compound	space group	case	method	remark	result	experiment
stibnite Sb2S3	Pnma, orthorhombic	Cr_Sb defect (3-fold site), 1 in 16	DFT (r2SCAN)	-	calculated maximum bandgap in the neighbourhood of the Fermi energy 1.193 eV; calculated energy gap between occupied and unoccupied states 1.193 eV	undoped Sb2S3 (orthorhombic, Pnma): band gap = 1.72 eV (298 K, direct)
VLi2GeO5	P4/nmm, tetragonal	-	DFT (PBEsol)	-	calculated maximum bandgap in the neighbourhood of the Fermi energy 2.171 eV; calculated energy gap between occupied and unoccupied states 0.334 eV	-
PdNa2H4	I4/mmm, tetragonal	-	GW (G0W0 from r2SCAN)	-	calculated maximum bandgap in the neighbourhood of the Fermi energy 3.955 eV; calculated energy gap between occupied and unoccupied states 3.955 eV	-
MoBa3O6	R-3, rhombohedral	Nb_Mo defect (site 2 of 2), 1 in 4	hybrid DFT (HSE06)	-	calculated maximum bandgap in the neighbourhood of the Fermi energy 3.193 eV; calculated energy gap between occupied and unoccupied states 0.578 eV; total spin magnetic moment of the cell 1 Bohr magnetons; largest on-site spin moment 0.145 Bohr magnetons	-
α-MoO3	Pnma, orthorhombic	vanadium replacing Mo, 12.5% V	rVV10	doubtful: the moment doesn't fit the electron count, so bands are partly filled on this k-mesh	calculated maximum bandgap in the neighbourhood of the Fermi energy 0.904 eV; calculated energy gap between occupied and unoccupied states 0.000 eV	undoped MoO3 (Pnma): band gap = 2.8 eV (powder, diffuse reflectance)
RuLa2LiO6	C2/m, monoclinic	Re_Ru defect, 1 in 4	hybrid DFT (HSE06)	not the ground state	calculated maximum bandgap in the neighbourhood of the Fermi energy 0.541 eV; total spin magnetic moment of the cell 7 Bohr magnetons; largest on-site spin moment 1.821 Bohr magnetons	-
Al6As5Sb	Pm, monoclinic	V_Al^{×} defect (site 2 of 6), 24-atom cell	hybrid DFT (HSE06)	doubtful	calculated maximum bandgap in the neighbourhood of the Fermi energy 1.131 eV; total spin magnetic moment of the cell 0.250 Bohr magnetons; largest on-site spin moment 0.094 Bohr magnetons	-
Ba4SSe3	Pmmm, orthorhombic	-	hybrid DFT (HSE06)	-	calculated maximum bandgap in the neighbourhood of the Fermi energy 2.875 eV; calculated energy gap between occupied and unoccupied states 2.875 eV	-
SnGe2Si9	Cm, monoclinic	-	DSH	-	calculated maximum bandgap in the neighbourhood of the Fermi energy 0.885 eV; calculated energy gap between occupied and unoccupied states 0.885 eV	-
Al6Ge5	R-3c, rhombohedral	-	optB88-vdW	-	calculated maximum bandgap in the neighbourhood of the Fermi energy 0.481 eV; calculated energy gap between occupied and unoccupied states 0.481 eV	-
Zn5Hg2S4Se3	Cm, monoclinic	V_Hg^{×} defect (next to 1 S and 3 Se), 42-atom cell	N12	-	calculated maximum bandgap in the neighbourhood of the Fermi energy 0.568 eV; calculated energy gap between occupied and unoccupied states 0.000 eV	-
M'-type TaYO4	-	Bi_Ta defect, 1 in 4	DD-r2SCANH	-	calculated maximum bandgap in the neighbourhood of the Fermi energy 4.972 eV; calculated energy gap between occupied and unoccupied states 4.972 eV	undoped TaYO4 (P2/c): band gap = 5.1 eV (powder, absorption edge and luminescence excitation)
Cs2FeNiC6N6	Fm-3m	neutral Cs vacancy, 32-atom cell	r2SCAN+rVV10	-	calculated maximum bandgap in the neighbourhood of the Fermi energy 2.740 eV; calculated energy gap between occupied and unoccupied states 0.000 eV	-
Al2Ga3InAs6	P1, triclinic	Ge_As defect (site 6 of 6), 1 in 12	hybrid DFT (HSE06)	-	calculated maximum bandgap in the neighbourhood of the Fermi energy 0.838 eV; calculated energy gap between occupied and unoccupied states 0.000 eV	-
Ga2SrS4	Cccm, orthorhombic	Sb_S defect (site 1 of 2), 1 in 32	hybrid DFT (HSE06)	-	calculated maximum bandgap in the neighbourhood of the Fermi energy 1.656 eV; calculated energy gap between occupied and unoccupied states 1.340 eV; total spin magnetic moment of the cell 1 Bohr magnetons; largest on-site spin moment 0.341 Bohr magnetons	undoped Ga2SrS4 (orthorhombic, Fddd): band gap = 4.4 eV
Y4S3O4	Amm2, orthorhombic	-	DD-r2SCANH	-	calculated maximum bandgap in the neighbourhood of the Fermi energy 3.575 eV; calculated energy gap between occupied and unoccupied states 3.575 eV	-
cristobalite-type GeO2	P4_12_12, tetragonal	Ti_Ge defect, 1 in 8	HSE12	-	calculated maximum bandgap in the neighbourhood of the Fermi energy 6.186 eV; calculated energy gap between occupied and unoccupied states 6.186 eV	undoped GeO2 (rutile, P42/mnm): optical gap = 5.35 eV (direct-allowed transition)
Zn3Hg3S4Se2	Pmm2, orthorhombic	-	HISS	-	calculated maximum bandgap in the neighbourhood of the Fermi energy 1.367 eV; calculated energy gap between occupied and unoccupied states 1.367 eV	-
NaP2SbS6	P21	As substituting for P (site 1 of 2), 1 in 8	DFT (LDA)	-	calculated maximum bandgap in the neighbourhood of the Fermi energy 2.038 eV; calculated energy gap between occupied and unoccupied states 2.038 eV	-
SnZn2GeN4	I-4, tetragonal	Ga_Ge defect, 1 in 5	hybrid DFT (HSE06)	-	calculated maximum bandgap in the neighbourhood of the Fermi energy 1.903 eV; calculated energy gap between occupied and unoccupied states 0.000 eV	-
Mg3VO4	P2/c	neutral V-on-Mg antisite (site 2 of 3), 32-atom cell	evGW0@r2SCAN	-	calculated maximum bandgap in the neighbourhood of the Fermi energy 2.926 eV; calculated energy gap between occupied and unoccupied states 2.926 eV	-
natrochalcite-type NaH3Co2Mo2O10	-	-	DFT (PBEsol)	doubtful	calculated maximum bandgap in the neighbourhood of the Fermi energy 0.475 eV	-
In5TlS6	P2_1/m, monoclinic	-	DD-RSH-CAM	-	calculated maximum bandgap in the neighbourhood of the Fermi energy 1.865 eV; calculated energy gap between occupied and unoccupied states 1.865 eV	-
Na4OI2	I4/mmm, tetragonal	Te_I defect, 1 in 10	HSEsol	-	calculated maximum bandgap in the neighbourhood of the Fermi energy 3.179 eV; calculated energy gap between occupied and unoccupied states 0.000 eV; total spin magnetic moment of the cell 1 Bohr magnetons; largest on-site spin moment 0.347 Bohr magnetons	-